Calculated properties

According to MACE-MPA-0 (machine-learned potential), NbWAl6 (space group Cmmm) has a volume of 14.9 Å³/atom.

At the LDA level, SnMoS2Se2 (space group P-6m2) shows a volume of 20.0 Å³/atom.

At the PBE level, a sheet of Zr2HfSnTe8 shows a workfunction of 5.20 eV.

Measurements on NaMgAs (P4/nmm) find a = 4.422 Å. According to r2SCAN, NaMgAs (space group P4/nmm) has a crystal density of 2.957 g cm⁻³, an average distance from each atom to its closest neighbor of 2.774 Å, a lattice parameter a of 4.395 Å, a lattice constant c of 7.107 Å and an average nearest-neighbor distance at the 9-coordinate As site of 2.982 Å.

At the PBE level, BaPbZr2O6 (space group P4/mmm) (+3% uniaxial strain along [110], other dimensions held) (remark: doubtful) shows a hole effective mass (harmonic mean over directions) of 1.503 m₀.

At the LDA level, ordered In0.25Ga0.5Al0.25P (space group Pm) shows a calculated bandgap of 0.88 eV.

At the mBJ level, ordered Ga0.5Al0.5NO4 (space group C2) shows an electron band mass of 0.80 m₀.

At the PBE level, ScCr2Si3 (space group I4/mmm) shows a volume of 15.1 Å³/atom.

At the PBE level, ordered Mo0.5W0.5Te2 (space group P-6m2) (remark: doubtful) shows a hole effective mass (harmonic mean over directions) of 0.558 m₀.

According to LDA, ordered MoS0.5Se1.5 (space group P3m1) (-0.75% biaxial strain in the (0001) plane) has a total energy per atom referenced to zero strain of 1.732 meV/atom and an average in-plane stress (tensile positive) of -1.886 GPa.

According to r2SCAN, Mg2CdSn5O8 (space group Pm) (remark: doubtful: the gap is so narrow that the bands may be inverted) has a hole effective mass (harmonic mean over directions) of 1.571 m₀.

According to vdW-DF-cx, GeSnO3 (space group Pm-3m) has a G_VRH of 77.33 GPa, an E_VRH of 200.8 GPa, a c11 of 313.1 GPa, a c12 of 92.70 GPa and a c44 of 60.80 GPa.

According to SCAN, CdSc2SnO6 (space group P-6m2) (remark: doubtful: it includes the strain energy of another functional's geometry) has a formation energy from the elements of -2.49 eV atom⁻¹.

According to LAK, a two-dimensional (2D) nanosheet of ordered SnS0.5Se0.5 (on the lattice of Ge2SSe) has an EA of 3.01 eV.

According to PBEsol, NiAs-type ferrous selenide has a net spin moment of 1.26 Bohr magnetons per atom.

At the SevenNet-0 (machine-learned potential) level, ordered LiCd0.5Zn0.5F3 (space group R3) (+0.8% uniaxial strain along [11-20]) shows a total energy per atom referenced to zero strain of 0.169 meV/atom and a tension-positive uniaxial stress of 0.567 GPa.

According to PET-OMat-S (machine-learned potential), GaNbC2 (space group P63mc) has a bulk modulus B of 146 GPa.

At the MS2 level, body-centered cubic magnesium metal shows a DOS within ~0.2 eV of E_F of 0.422 states/eV per atom and a ⟨v_F⟩ of 11.42 10⁵ m/s.

In the lab, Ni3Fe (Pm-3m) shows a volume of 11.14 Å³/atom (diffraction). At the revTPSS level, L12 Ni3Fe (space group Pm-3m) shows a volume of 10.6 Å³/atom.

At the SevenNet-0 (machine-learned potential) level, MgLaInO4 (space group I4mm) (remark: without LO-TO splitting) shows a highest-frequency Γ mode without LO–TO splitting of 732 1/cm.

At the PBE level, MnFe2Ni3 (space group P4/mmm) (-1% biaxial strain in the (001) plane) shows a net spin moment of 1.42 Bohr magnetons per atom.

According to PET-OMAD-S (machine-learned potential), Ca3PbSe (space group Pm-3m) (at 1 GPa) has a polycrystalline longitudinal elastic wave velocity v_l of 4.021 km/s, an aggregate shear-wave velocity V_S of 2.340 km/s and a θ_D from elastic constants of 245.5 K.

According to PBE+D3, c-boron phosphide (-3% uniaxial strain along [110]) (remark: doubtful) has a total energy per atom referenced to zero strain of 13.26 meV/atom and a tension-positive uniaxial stress of -12.54 GPa.

According to revPBE+D3(BJ), Mg2ZnO3 (space group P-3m1) has a volume of 9.5 Å³/atom.

According to PBEsol, lithium aluminum telluride (space group I-42d) has a bulk modulus B of 30 GPa.

According to LDA, a sheet of PbSnI6 (+1.2% biaxial strain in its plane) has an ionization energy of 6.40 eV.

At the PBEsol level, ordered In0.75Ga0.25P (space group I-43m) shows a crystal density of 5.789 g cm⁻³, an average distance from each atom to its closest neighbor of 2.530 Å, a lattice parameter a of 6.758 Å and an average nearest-neighbor distance at the 2-coordinate P site of 2.582 Å.

At the PBE level, VWSe4 (space group P-6m2) (on the lattice of TaWSe4) shows a net spin moment of 0.15 Bohr magnetons per atom.

At the PBEsol level, BaPbTi2O6 (space group P4/mmm) shows a crystal density of 7.208 g cm⁻³, an average distance from each atom to its closest neighbor of 2.132 Å, a lattice parameter a of 3.956 Å, a lattice constant c of 7.896 Å and an average nearest-neighbor distance at the 12-coordinate Pb site of 2.780 Å.

According to PW91, WTi2VO8 (space group Pmmm) has a formation energy from the elements of -2.64 eV atom⁻¹.

According to SevenNet-0 (machine-learned potential), Ca2CrO2Cl2 (space group I4/mmm) (remark: not the ground state) has a lowest optical-branch frequency at the BZ center (negative for an imaginary mode) of -51.04 1/cm.

According to PBEsol, NiAs-type nickel bismuthide (space group P63/mmc) (-1% uniaxial strain along [0001]) has a lowest optical-branch frequency at the BZ center (negative for an imaginary mode) of 96.68 1/cm.